Computed values

crystal  space group  system  functional  result  experiment
In4SeS3  Cm  (100) biaxial strain, ε = -1%  r2SCAN+D3(BJ)  lattice constant a 16.76 Å; lattice constant b 3.877 Å; lattice constant c 6.709 Å; density 4.878 g/cm³; mean distance to the nearest neighbour 2.531 Å; shortest distance from S to its first shell of neighbours 2.512 Å  -
Au2CuSbSe4  I-42m  at 1.5 gigapascals  r²SCAN  lattice constant a 5.767 Å; lattice constant c 11.98 Å; density 7.461 g/cm³; mean distance to the nearest neighbour 2.457 Å; shortest distance from Cu to its first shell of neighbours 2.380 Å; longest distance from Cu to its first shell of neighbours 2.380 Å  -
BaZnGa2Al  I-4m2  -2% uniaxial strain parallel to [001]  r²SCAN  lattice constant a 4.479 Å; lattice constant c 10.92 Å; density 5.593 g/cm³; mean distance to the nearest neighbour 2.796 Å; shortest distance from Al to its first shell of neighbours 2.651 Å; longest distance from Al to its first shell of neighbours 2.651 Å  -
InAl4P3As2  Imm2  -  HSE  lattice constant a 3.987 Å; lattice constant b 19.93 Å; lattice constant c 5.642 Å; density 3.449 g/cm³; mean distance to the nearest neighbour 2.400 Å  -
Mo2N  Pmmn  -  r²SCAN  lattice constant a 2.880 Å; lattice constant b 4.187 Å; lattice constant c 5.948 Å; density 9.535 g/cm³; mean distance to the nearest neighbour 2.115 Å; mean distance from Mo to its 2 nearest neighbours 2.117 Å  Mo2N (fcc, Fm-3m): density = 9.46 g/cm³
ScPtGa  P-6m2  -  r²SCAN  lattice constant a 4.343 Å; lattice constant c 3.186 Å; density 9.883 g/cm³; mean distance to the nearest neighbour 2.662 Å  -
KLaS2  R-3m  -  r²SCAN  lattice constant a 4.291 Å; lattice constant c 21.95 Å; density 3.445 g/cm³; mean distance to the nearest neighbour 3.002 Å; shortest distance from S to its first shell of neighbours 2.916 Å; longest distance from S to its first shell of neighbours 3.261 Å  a = 4.265, c = 21.929 Å (300 K, diffraction)
Au3Ag2  C2/m  at 4 gigapascals  r²SCAN  lattice constant a 9.540 Å; lattice constant b 2.883 Å; lattice constant c 7.062 Å; density 15.82 g/cm³; mean distance to the nearest neighbour 2.871 Å; shortest distance from Ag to its first shell of neighbours 2.870 Å  -
HgSe  Cmc2_1  -  r²SCAN  lattice constant a 4.374 Å; lattice constant b 7.569 Å; lattice constant c 7.150 Å; density 7.846 g/cm³; mean distance to the nearest neighbour 2.676 Å; mean distance from Hg to its 4 nearest neighbours 2.678 Å  HgSe (tiemannite, F-43m): density = 8.266 g/cm³
Al2AsSb  I-42d  -  HSE  lattice constant a 5.928 Å; lattice constant c 11.81 Å; density 4.010 g/cm³; mean distance to the nearest neighbour 2.523 Å; mean distance from Al to its 4 nearest neighbours 2.567 Å  -
Mg6NiPtPd4  I4/mmm  -  r²SCAN  lattice constant a 4.258 Å; lattice constant c 20.29 Å; density 7.451 g/cm³; mean distance to the nearest neighbour 2.708 Å; shortest distance from Pt to its first shell of neighbours 2.688 Å; longest distance from Pt to its first shell of neighbours 3.011 Å  -
Sr2CaS3  P-3m1  -  r²SCAN  lattice constant a 4.195 Å; lattice constant c 10.28 Å; density 3.301 g/cm³; mean distance to the nearest neighbour 2.951 Å  -
Ga2BAs3  I-4m2  (001) biaxial strain, ε = +3%  r²SCAN  lattice constant a 3.887 Å; lattice constant c 16.11 Å; density 5.117 g/cm³; mean distance to the nearest neighbour 2.332 Å; shortest distance from B to its first shell of neighbours 2.241 Å; longest distance from B to its first shell of neighbours 2.241 Å  -
MgMoIr2  P4/mmm  -  r²SCAN  lattice constant a 2.869 Å; lattice constant c 7.239 Å; density 14.06 g/cm³; mean distance to the nearest neighbour 2.707 Å  -
Hf3Se4Te2  C2/m  (100) biaxial strain, ε = -1.5%  r2SCAN+D3(BJ)  lattice constant a 14.86 Å; lattice constant b 3.774 Å; lattice constant c 9.019 Å; density 7.574 g/cm³; mean distance to the nearest neighbour 2.704 Å; shortest distance from Se to its first shell of neighbours 2.653 Å  -
Nb3Mn2Pd  P4/mmm  -  r²SCAN  lattice constant a 2.969 Å; lattice constant c 10.21 Å; density 9.136 g/cm³; mean distance to the nearest neighbour 2.659 Å; mean distance from Pd to its 12 nearest neighbours 2.918 Å  -
FrK4Br5  Immm  +2.4% uniaxial strain parallel to [010]  r²SCAN  lattice constant a 4.745 Å; lattice constant b 7.062 Å; lattice constant c 24.08 Å; density 3.206 g/cm³; mean distance to the nearest neighbour 3.314 Å; shortest distance from Fr to its first shell of neighbours 3.531 Å  -
Ti2Nb2Ru  R-3m  -  r²SCAN  lattice constant a 4.607 Å; lattice constant c 13.41 Å; density 7.736 g/cm³; mean distance to the nearest neighbour 2.586 Å  -
CdZn4Se2Te3  R3m  -  HSE  lattice constant a 4.285 Å; lattice constant c 52.46 Å; density 5.461 g/cm³; mean distance to the nearest neighbour 2.565 Å  -
BaIrRhO6  P312  -  GGA-PBEsol  lattice constant a 5.268 Å; lattice constant c 5.482 Å; density 6.662 g/cm³; mean distance to the nearest neighbour 2.013 Å  -
chalcopyrite ZnSiN2  -  -  r²SCAN  lattice constant a 4.441 Å; lattice constant c 8.299 Å; density 4.931 g/cm³; mean distance to the nearest neighbour 1.819 Å; shortest distance from Si to its first shell of neighbours 1.746 Å; longest distance from Si to its first shell of neighbours 1.746 Å  -
γ-GaSe  -  -  HSE06+D3  lattice constant a 3.760 Å; lattice constant c 24.50 Å; density 4.939 g/cm³; mean distance to the nearest neighbour 2.453 Å; shortest distance from Se to its first shell of neighbours 2.457 Å; longest distance from Se to its first shell of neighbours 2.458 Å  a = 3.755, c = 23.91 Å (γ (3R)); GaSe (phase not stated): density = 5040 kg/m³
YTaAs  I4/mmm  (001) biaxial strain, ε = +0.75%  r²SCAN  lattice constant a 4.022 Å; lattice constant c 15.29 Å; density 9.261 g/cm³; mean distance to the nearest neighbour 2.841 Å; shortest distance from Y to its first shell of neighbours 2.934 Å; longest distance from Y to its first shell of neighbours 3.042 Å  -
B2 NiAl  Pm-3m  -  r²SCAN  lattice constant a 2.861 Å; density 6.075 g/cm³; mean distance to the nearest neighbour 2.478 Å; shortest distance from Ni to another atom 2.478 Å  a = 2.882 Å (B2), density = 5850 kg/m³, or 5.85 g/cm³
ScIrGa2  Cmcm  at 6 GPa  r²SCAN  lattice constant a 4.180 Å; lattice constant b 9.541 Å; lattice constant c 6.423 Å; density 9.766 g/cm³; mean distance to the nearest neighbour 2.566 Å; shortest distance from Ir to its first shell of neighbours 2.512 Å  -
pyrite-type MgO2  -  -  r²SCAN  lattice constant a 4.826 Å; density 3.327 g/cm³; mean distance to the nearest neighbour 1.689 Å  density = 3.3 g/cm³; MgO2 (Pa-3): a = 4.839 Å (nanostructure, powder XRD matched to a JCPDF card)
ZrS3  P2_1/m  +2.25% uniaxial strain parallel to [100]  r2SCAN+D3(BJ)  lattice constant a 5.250 Å; lattice constant b 3.623 Å; lattice constant c 8.947 Å; density 3.688 g/cm³; mean distance to the nearest neighbour 2.329 Å; shortest distance from Zr to its first shell of neighbours 2.598 Å  ZrS3 (P21/m): a = 5.12, b = 3.62, c = 8.98 Å (powder X-ray diffraction, on the paper's own axes); unstrained ZrS3 (monoclinic, P21/m): density = 3.66 g/cm³ (298 K)
BaCu2O3  Cmmm  -  r²SCAN  lattice constant a 3.986 Å; lattice constant b 11.52 Å; lattice constant c 3.899 Å; density 5.793 g/cm³; mean distance to the nearest neighbour 2.025 Å; mean distance from Ba to its 8 nearest neighbours 2.792 Å  -
Pt  I4/mmm  -  r²SCAN  lattice constant a 3.380 Å; lattice constant c 2.716 Å; density 20.89 g/cm³; mean distance to the nearest neighbour 2.716 Å  Pt (fc cubic, Fm-3m): density = 21.5 g/cm³ (293 K)
AgCuIn2Bi2  F222  -  r²SCAN  lattice constant a 5.623 Å; lattice constant b 9.856 Å; lattice constant c 10.23 Å; density 9.591 g/cm³; mean distance to the nearest neighbour 2.941 Å  -
Cd3HgZn2Te6  P3m1  -  HSE  lattice constant a 4.539 Å; lattice constant c 22.33 Å; density 5.977 g/cm³; mean distance to the nearest neighbour 2.751 Å; shortest distance from Zn to its first shell of neighbours 2.663 Å; longest distance from Zn to its first shell of neighbours 2.738 Å  -
ZrTe2S6  C2/m  -  r2SCAN+D3(BJ)  lattice constant a 12.06 Å; lattice constant b 3.748 Å; lattice constant c 10.60 Å; density 4.079 g/cm³; mean distance to the nearest neighbour 2.600 Å; β of the conventional cell 113.7 °  -